We ran HSE06 on K2Li8NbSbO10 (P1, #1) and found that its theoretical band gap is 5.38 eV.

We ran TPSS on SrCaRu2O6 (Amm2) and found that its density of states within about 0.2 eV of the Fermi level is 0.601 states/eV per atom.

When a 2D slab of VSe2 (both in-plane lattice constants changed by +2%) is calculated with rSCAN, the electron affinity is 5.55 eV.

We ran MACE-MPA-0 (machine-learned potential) on Ba3ZrSn2O9 (P4/mmm, #123) and found that its shear modulus (Hill average) is 82.36 GPa, its Young's modulus (Hill average) is 205.9 GPa, its Poisson's ratio (Hill average) is 0.250, its longitudinal speed of sound in a polycrystal is 6.136 km/s, its transverse speed of sound in a polycrystal is 3.543 km/s and its elastic Debye temperature is 475.6 K.

We ran SevenNet-0 (machine-learned potential) on BaPbSn2O6 (P4/nbm, #125) and found that its highest zone-centre vibration of the computed cell is 710.7 cm⁻¹ and its energy relative to the I-42m order is 8.325 meV/atom.

We ran LDA on Na4H3F (P4/mmm, #123) (+1.5% [110]/[001] shear strain) and found that its theoretical band gap is 3.60 eV.

When ordered Hf0.75Ti0.25O2 (Amm2, #38) is calculated with PBEsol, the density is 9.336 g/cm³, the mean distance to the nearest neighbour is 1.998 Å, the lattice constant a is 3.512 Å, the lattice constant b is 7.018 Å, the lattice constant c is 10.27 Å and the mean distance from the Ti site to its 4 nearest neighbours is 1.958 Å.

We ran PET-OMAD-S (machine-learned potential) on ordered InAs0.5Sb0.5 (P3m1, #156) (at a pressure of 4.5 GPa) and found that its volume is 28.9 Å³/atom.

When cubic MgO2 ((110) biaxial strain, ε = +0.5%) is calculated with LDA (remark: without LO-TO splitting), the highest zone-center phonon frequency is 926 cm-1.

We ran r2SCAN on YPbPSe (P4/mmm, #123) (at the lattice parameters of YPbPS) (remark: doubtful) and found that its density of states within about 0.2 eV of the Fermi level is 0.037 states/eV per atom.

We ran MACE-MPA-0 (machine-learned potential) on cubic CsPbBr3 (Pm-3m) and found that its bulk modulus is 21 GPa. Experimentally, CsPbBr3 (orthorhombic perovskite, Pnma) has a bulk modulus of 17.5 GPa (300 K, high-pressure synchrotron powder XRD).

When L12 PtNi3 is calculated with PBE, the density is 12.62 g/cm³, the mean distance to the nearest neighbour is 2.584 Å, the lattice constant a is 3.655 Å and the mean distance from the Pt site to its 12 nearest neighbours is 2.584 Å. In the lab, it shows a = 3.65 Å (L1_2).

When CrFeAs2 (Pmc21, #26) is calculated with WC, the net magnetic moment is 0.54 μB/atom.

When Li2SrMgAsPO8 (P3, #143) is calculated with PBEsol, the volume is 11.1 Å³/atom.

When ordered SnS1.75Se0.25 (R3m, #160) (-1.2% [11-20] uniaxial strain) is calculated with LDA, the theoretical band gap is 0.70 eV.

When NbSSe (P-6m2, #187) is calculated with PBE+D3(BJ), the formation energy is -1.00 eV/atom.

When GeTiO3 (P4mm, #99) is calculated with PBEsol, the density is 4.530 g/cm³, the mean distance to the nearest neighbour is 1.906 Å, the lattice constant a is 3.720 Å and the mean distance from the Ge site to its 8 nearest neighbours is 2.499 Å.

When a 2D slab of CuAlI4 is calculated with HSE03, the theoretical smallest direct gap is 1.749 eV.

When PbCdTe2 (I4/mcm, #140) is calculated with MACE-MPA-0 (machine-learned potential), the volume is 31.1 Å³/atom.

When 1T-SnSe2 (P-3m1, #164) is calculated with GW (G0W0@PBE), the theoretical band gap is 0.74 eV. When SnSe2 (P-3m1) is measured, the band gap is 1.0 eV (1T layered hexagonal (trigonal), optical absorption).

We ran PBEsol on ordered AlP0.6As0.4 (R3m, #160) and found that its density is 2.928 g/cm³, its mean distance to the nearest neighbour is 2.386 Å, its lattice constant a is 3.927 Å, its lattice constant c is 48.11 Å and its mean distance from the Al site to its 4 nearest neighbours is 2.405 Å.

When Mg2ZnO3 (I4/mmm, #139) (+3% [001]/[110] shear strain) is calculated with PBEsol, the static dielectric constant is 13.8.

When AlGaB2As4 (P-42m) is calculated with WC, the transverse speed of sound in a polycrystal is 3.615 km/s and the elastic Debye temperature is 454.9 K.

We ran LDA on PbSnTe2 (P4/mmm, #123) and found that its volume is 31.3 Å³/atom.

When LaPb2TaO6 (Fm-3m, #225) is calculated with PBEsol, the hole mass (harmonic mean over directions) is 0.520 m_e.

We ran PBE on InGa2As3 (Imm2, #44) and found that its lattice constant a is 4.159 Å, its lattice constant b is 12.49 Å, its lattice constant c is 5.903 Å, its density is 5.187 g/cm³, its mean distance to the nearest neighbour is 2.515 Å and its shortest distance from In to its first shell of neighbours is 2.644 Å.

When LiAgCl2 (Pmn21, #31) is calculated with PBE, the mean electron effective mass is 0.44 m_e.

We ran PBE on NiAl2 (Immm) and found that its bulk modulus is 124 GPa.

When MgZn3O4 (Cc) (-3% biaxial strain in the (001) plane) is calculated with r2SCAN, the volume is 11.5 Å³/atom.

When TiO2-II (-1.5% [001] uniaxial strain) is calculated with GFN1-xTB (tight binding), the volume is 9.1 Å³/atom. Experiment gives unstrained TiO2 (P42/mnm) a volume of 10.39 Å³/atom (300 K, diffraction).

We ran LDA on Cd6S3Se2Te (Cm) (remark: doubtful: the gap is so narrow that the bands may be inverted) and found that its mean electron effective mass is 0.06 m_e.

When NiCo2SiGe (P3m1) (+4.5% shear strain between [11-20] and [0001]) is calculated with revTPSS, the density of states within about 0.2 eV of the Fermi level is 0.754 states/eV per atom.